Simulation summary

When fluorite-type SrCl$_2$ (-4.5% uniaxial strain along [111], other dimensions held) is calculated with PBE+D3, the strain energy per atom is 10.44 meV/atom and the stress along the uniaxial loading direction (positive for tension) is -2.546 GPa. When rock-salt BaSe (Fm-3m) (+1.5% biaxial strain in the (001) plane) is calculated with DFT-PBE, the mean atomic volume is 38.1 Å3/atom. In the lab, unstrained BaSe (Fm-3m) shows a volume of 35.94 Å³/atom (diffraction).